Simulation summary

cubic AuGaHf in F4̄3m, No. 216
functional: HSE06
calculated band gap: 0.81 eV

tetragonal CdClCsF₂ in P4/mmm, No. 123
functional: r²SCAN
volume: 21.8 Å³/atom

delafossite AgFeO₂ in R3̄m, No. 166
functional: PBE
magnetic moment: 0.00 μB/atom

tetragonal Ag₂BaS₄Si in I4̄2m, No. 121
functional: HSE06
calculated least direct gap: 2.50 eV
experimental value: smallest direct gap 2.7 eV (powder, diffuse reflectance)

cubic F₆Mg₂Pb in Fm3̄m, No. 225
functional: HSE06
volume: 13.5 Å³/atom

tetragonal Co₄Mn₂SbSn in P4/mmm, No. 123
functional: PBE
density: 9.01 g/cm³
energy above competing phases: -5 meV/atom
cohesive energy: 4.30 eV/atom
states at Fermi level: 0.24 per eV per atom

Ba2LaReO6 in P-1
functional: r²SCAN
volume: 15.8 Å³/atom

trigonal B₄Li₂Nb₃O₃ in P3̄m1, No. 164
functional: PBE
formation energy: -1.39 eV/atom

triclinic AsLiO₃Zn in P1̄, No. 2
functional: HSE06
calculated band gap: 4.57 eV

tetragonal CeSbSe in P4/nmm, No. 129
functional: r²SCAN
volume: 27.4 Å³/atom

Zr2NiSb4 in P-4m2
functional: PBE
density: 7.66 g/cm³
energy above competing phases: 63 meV/atom
cohesive energy: 4.48 eV/atom
states at Fermi level: 0.40 per eV per atom

tetragonal Ag₂HgI₄ in I4̄, No. 82
functional: HSEsol
volume: 36.8 Å³/atom
experimental value: volume 36.01 Å³/atom (diffraction)

orthorhombic ClCsMn₂O₇V₂ in Pma2, No. 28
functional: r²SCAN+U
volume: 16.9 Å³/atom

hexagonal Ir₂MoZn in P6̄m2, No. 187, no spin
functional: PBE
formation energy: -0.26 eV/atom

trigonal CrLiS₂ in P3̄m1, No. 164
functional: PBEsol
largest atomic moment: 2.43 μB
magnetisation: 0.00 T
lead of parallel spins over the best other order: -71 meV per magnetic atom
experimental value: ordered moment 2.26 μB (powder, for Cr, neutron diffraction)

tetragonal N₂Te₂U₃ in I4/mmm, No. 139
functional: PBE
largest atomic moment: 2.99 μB
magnetisation: 0.62 T
size of the spin polarisation at Fermi level: 97 %
lead of parallel spins over the best other order: 55 meV per magnetic atom